Calculated properties

t-tellurium (at 1.5 GPa) was studied in LDA (remark: without LO-TO splitting), where its ω_max(Γ) equals 126 cm⁻¹. Experiment gives Te (P3221) at ambient pressure a highest zone-centre phonon of 141 cm⁻¹ (Raman at room temperature).
tetragonal VNbO₄ (#113) was studied in PW91, where its magnetization M equals 0.33 μB/atom.
monoclinic PtPdNi₂ (#8) (spins alternating (100) planes) was studied in PBEsol, where its volumetric mass density equals 13.76 g/cc and its mean nearest-neighbour distance equals 2.522 Å.
monoclinic NbPtS₄ (#12) (at 0.5 GPa) was studied in MS2, where its calculated bandgap energy equals 0.00 eV.
Within PBEsol, PdGe (Pmma) is found to have a formation enthalpy of -0.14 eV atom⁻¹.
orthorhombic AlGaNAs (#25) was studied in PBEsol, where its density of states within about 0.2 eV of the Fermi energy equals 0.168 states/eV per atom and its ⟨v_F⟩ equals 4.764 10⁵ m/s.
Within PBEsol, tetragonal Ag₂PdPbO₄ (#119) (at 4.5 GPa) is found to have a density of states within about 0.2 eV of the Fermi energy of 0.426 states/eV per atom.
rhombohedral AgMg (#166) was studied in WC, where its density of states within about 0.2 eV of the Fermi energy equals 0.317 states/eV per atom, its free-carrier plasma energy averaged over all directions equals 8.273 eV, its unscreened plasma energy in the basal plane equals 8.040 eV, its intraband plasma frequency ω_p (E ∥ c) equals 8.721 eV, its bulk resistivity × MFP, directional mean equals 9.052 10⁻¹⁶ Ω m² and its basal-plane ρλ equals 9.131 10⁻¹⁶ Ω m².
Within rev-vdW-DF2, monoclinic SnReSe₄ (#10) is found to have a formation enthalpy of -0.18 eV atom⁻¹.
MgCu2Zn2O5 (R3m) was studied in MACE-MPA-0 (machine-learned potential), where its lowest q = 0 optical phonon frequency ν_opt (minus sign if imaginary) equals 45.10 cm⁻¹.
Within r2SCAN, rhombohedral CaTa₂V₂O₁₁ (#166) is found to have a largest local magnetic moment (spin contribution) of 0.000 μ_B.
A sheet of Sb2Te3 (+1% biaxial strain in its plane) was studied in LDA, where its ionization potential (IP) equals 5.18 eV.
gallium(III) arsenide (+2% biaxial strain in the (110) plane) was studied in TASK, where its harmonic average of the effective mass of holes over crystal directions equals 0.142 m_0. In the lab, unstrained GaAs (F-43m) shows a hole mass of 0.45 m_e (300 K).
FeB-type titanium monosilicide (-3.6% uniaxial strain along [010]) was studied in SevenNet-0 (machine-learned potential), where its energy difference ΔE with respect to the unstrained lattice equals 5.935 meV per atom and its uniaxial normal stress (compression negative) equals -3.349 GPa.
Within PBEsol, Pb2TiSnO6 (P4/mmm) is found to have a harmonic average of the effective mass of holes over crystal directions of 0.501 m_0.
Within rev-vdW-DF2, Si3Ge2 (R-3m) is found to have a density of states within about 0.2 eV of the Fermi energy of 0.430 states/eV per atom.
cubic ordered Al₀.₂₅In₀.₇₅As (#215) (+3% shear strain between [110] and [001]) was studied in LDA, where its energy difference ΔE with respect to the unstrained lattice equals 2.994 meV per atom and its τ equals 1.214 GPa.
Within LDA, hexagonal manganese(II) telluride (#194) (+3.38% shear strain between [0001] and [11-20]) is found to have a ⟨v_F⟩ of 2.812 10⁵ m/s and a largest local magnetic moment (spin contribution) of 3.571 μ_B. Measurements on unstrained MnTe (NiAs type, P63/mmc) find an ordered moment of 5 μB (for Mn).
Within PET-OMAD-S (machine-learned potential), hexagonal NbSeTe (#186) (remark: doubtful: it includes the strain energy of another functional's geometry) is found to have an energy difference ΔE with respect to the P6̄m2 arrangement having 35% dissimilar-atom pairs of -2.856 meV per atom.
tetragonal LiTiO₃ (#99) was studied in MACE-MPA-0 (machine-learned potential) (remark: without LO-TO splitting), where its ω_max(Γ) equals 582 cm⁻¹.
rhombohedral TiCo (#166) was studied in MEAM (force field) (remark: doubtful: it relaxed to a cell whose proportions differ from the given one's by over 8%), where its structural energy difference relative to the P6̄m2 form equals 39.11 meV per atom.
orthorhombic ordered Ta₀.₂₅Nb₀.₇₅N (#25) was studied in PBE, where its volume equals 10.9 Å³ per atom.
Within PBEsol, nantokite (cuprous chloride) (-1.5% biaxial strain in the (110) plane) is found to have a volume of 18.8 Å³ per atom. When unstrained CuCl (F-43m) is measured, the volume is 19.90 Å³/atom (diffraction).
tetragonal ordered In₀.₅Ga₀.₅As (#115) (on the lattice of InGaP2) was studied in PBE+D3(BJ) (remark: without LO-TO splitting), where its ω_max(Γ) equals 289 cm⁻¹.
SnSiO4 (P21) (at 4.5 GPa) was studied in SevenNet-0 (machine-learned potential), where its volume equals 13.1 Å³ per atom.
Within PBEsol, orthorhombic CsLaAl₂Ge₂ (#25) (+2.4% biaxial strain in the (001) plane) is found to have a calculated bandgap energy of 0.00 eV.
SnSi3 (Fmm2) was studied in PBE, where its volume equals 25.2 Å³ per atom.
rhombohedral Li₂NbBiO₆ (#148) was studied in PBE, where its average electron effective mass equals 0.67 m_0.
Within PBE, monoclinic Ag₂PdSn (#6) (+2% biaxial strain in the (001) plane, other dimensions held) is found to have a density of states within about 0.2 eV of the Fermi energy of 0.414 states/eV per atom, an energy difference ΔE with respect to the unstrained lattice of 8.942 meV per atom and an average in-plane stress (tensile positive) of 3.716 GPa.
gamma-trisilicon tetranitride was studied in revPBE, where its calculated direct gap E_g,dir equals 3.492 eV. As measured, it has a band gap of 4.8 eV (cubic spinel, powder, soft X-ray absorption and emission spectroscopy).
Within r2SCAN, monoclinic Pt₄SiPb₃ (#6) is found to have a formation enthalpy of -0.31 eV atom⁻¹.
rhombohedral BiInGa₂O₆ (#146) was studied in SevenNet-l3i5 (machine-learned potential), where its volume equals 12.3 Å³ per atom.